DFT results

G-phase Ni$_{16}$Cr$_{6}$Si$_{7}$
functional: r²SCAN
volume: 12 Å³/atom

Fe$_{6}$Li$_{5}$P$_{6}$ in Cmm2
functional: PBEsol
volume: 14 Å³/atom

KAlS$_{2}$O$_{8}$ in C2/m
functional: HSE06
volume: 13 Å³/atom
observed: KAlS2O8 (P321): volume 12.72 Å³/atom (diffraction)

TiFeNiPt in P4/mmm
functional: LDA
volume: 12 Å³/atom

VReF6 in P4/m
functional: r2SCAN+U
volume: 15 Å³/atom

VDyO$_{3}$ in Pnma
functional: r2SCAN+U
volume: 11 Å³/atom

CuRbH$_{2}$ in C2/c
functional: r²SCAN
volume: 17 Å³/atom

MnCu$_{2}$O$_{4}$ in Cmmm
functional: r²SCAN
volume: 10 Å³/atom

RuBaF$_{6}$ in R$\bar{3}$
functional: r2SCAN+rVV10
volume: 14 Å³/atom

BiRa$_{2}$I in Fd$\bar{3}$m
functional: r2SCAN+rVV10
volume: 50 Å³/atom

Cu$_{5}$Sr$_{4}$O$_{10}$ in P$\bar{1}$
functional: r2SCAN+rVV10
volume: 14 Å³/atom

NaBeBr3 in C2
functional: r²SCAN
volume: 30 Å³/atom

MoLaF$_{7}$ in Pmmn
functional: r2SCAN+rVV10
volume: 13 Å³/atom

TmNi3Be2 in P6/mmm
functional: PBE
volume: 12 Å³/atom

Li2CdCl4 in Imma
functional: r2SCAN+rVV10
volume: 21 Å³/atom

YMnCo4 in P6/mmm
functional: r²SCAN
volume: 14 Å³/atom